hexagonal O3 Sc1 Y1 (P6_3/mmc), external pressure of 9 GPa
functional: PBE
volume change: -5.816 %

GaAlS3 (R32)
functional: MACE-MPA-0+D3(BJ) (machine-learned potential)
modulus of rigidity (Hill average): 36.59 GPa
Young's modulus E in the Hill approximation: 97.81 GPa
elastic stiffness constant C11: 160.1 GPa
elastic stiffness constant C12: 83.25 GPa
elastic stiffness constant C13: 61.09 GPa
elastic stiffness constant C33: 167.7 GPa

tetragonal Ge1 Si1 W1 (I4mm), -2.4% strain applied along the [110] axis
functional: PBE
lattice parameter along the a axis: 3.251 angstrom
cell parameter along the c axis: 8.126 angstrom
D_calc: 11.01 g/cm^3
average nearest-neighbour interatomic distance: 2.622 angstrom
distance from germanium to the closest atom in its first coordination shell: 2.656 angstrom
maximum distance from Ge to its first-shell neighbors: 2.717 angstrom

orthorhombic Mo3 Se8 W1 (Pmm2), -0.75% (010) biaxial strain
functional: PBE0
calculated Eg: 2.0 eV

chalcopyrite ZnGeP2 (I-42d)
functional: CHGNet 0.3.0 (machine-learned potential)
average volume per atom: 21 Å3/atom
measured: volume = 20.05 Å³/atom (diffraction)

cubic molybdenum (Mo) (Im-3m)
functional: PBEsol
average DOS within approximately ±0.2 eV of the Fermi level: 0.618 states/eV per atom
mean Fermi velocity ⟨vF⟩: 8.010 10⁵ m/s
ħω_p (directional average): 8.818 eV
direction-averaged ρλ: 5.851 10⁻¹⁶ Ω m²
measured: plasma energy = 7.5 eV; Mo (Im-3m): product of resistivity and mean free path = 6.2 10⁻¹⁶ Ω m² (film, 295 K, by Fuchs' model, Fuchs-Sondheimer fit of resistivity against thickness)

MoSi2-type Hf2Cu (I4/mmm), -0.8% biaxial strain in the (001) plane
functional: PBEsol
average DOS within approximately ±0.2 eV of the Fermi level: 0.511 states/eV per atom
mean Fermi velocity ⟨vF⟩: 4.120 10⁵ m/s
strain-induced change in total energy: 1.223 meV/atom
mean in-plane stress σ∥ (positive = tensile): -1.429 GPa

Pd2HgMgO4 (C2/m)
functional: MACE-MPA-0 (machine-learned potential)
bulk modulus B0: 92 GPa